DFT results

## Fr2RbBiH3F3 in Fmm2
HSE12 results
hole eff. mass (directional harmonic avg.): 1.113 mₑ
maximum zone-centre vibrational frequency of the computational cell: 1400 1/cm

## rhombohedral ScAuO2 in R-3m, +2% biaxial strain in the (0001) plane
rev-vdW-DF2 results
calculated VBM–CBM gap: 2.00 eV

## tetragonal Hf2MoCu in P4/mmm
PBEsol results
ρ × λ (directional average): 8.957 10⁻¹⁶ Ω m²
ρ0λ within the basal plane: 8.438 10⁻¹⁶ Ω m²
bulk resistivity × MFP, c direction: 10.21 10⁻¹⁶ Ω m²
ν_VRH: 0.329
polycrystalline longitudinal sound velocity: 4.232 km/s
aggregate shear-wave velocity VS: 2.135 km/s

## Ga3Al5Sb8 in R3m
r2SCAN results
hole eff. mass (directional harmonic avg.): 0.139 mₑ

## trigonal AlSnSe3 in P-31m, on the lattice of InSnSe3
r2SCAN+D3(BJ) results
calculated Eg^dir: 0.992 eV

## Ti2Cu3Ga in P4/mmm
PBEsol results
enthalpy of formation: -0.10 eV per atom

## monoclinic Ag2ZnGeS3Te in Cm
PBEsol results
bulk modulus K: 62 GPa

## Sc2AlN3 in P-3m1, +2.4% biaxial strain in the (0001) plane
HSE06 results
calculated Eg^dir: 2.994 eV

## tetragonal HfNbRuZn in I4/mmm, +3.38% shear strain between [001] and [110]
PBEsol results
remark: without LO-TO splitting
highest phonon wavenumber at q = 0 (without LO–TO splitting): 218 1/cm

## monoclinic GaTeCl in P21/m
PET-OMat-S+D3(BJ) (machine-learned potential) results
lowest zone-center optical phonon frequency (negative if imaginary): 52.36 1/cm

## cubic CoNi7 in Fm-3m, on the lattice of CoIr7
PBEsol+SOC results
net magnetization: 0.87 μB per atom

## PbZnSn2Se4 in Pmmm
MACE-MPA-0 (machine-learned potential) results
lowest zone-center optical phonon frequency (negative if imaginary): -103.9 1/cm

## PdCu4 in I4/m, +1.5% uniaxial strain along [001]
MEAM (force field) results
cell volume per atom: 12.0 Å3/atom
measured: unstrained PdCu4 (P42/m): volume 12.44 Å³/atom (diffraction)

## tetragonal SrAg2Zn2 in I4/mmm
r2SCAN results
remark: without LO-TO splitting
highest phonon wavenumber at q = 0 (without LO–TO splitting): 174 1/cm

## triclinic HfTi4Mn in P-1
r2SCAN results
cell volume per atom: 16.6 Å3/atom

## tetragonal NiRh4Al5 in P4/m
PBEsol results
DOS within ~0.2 eV of EF: 0.414 states/eV per atom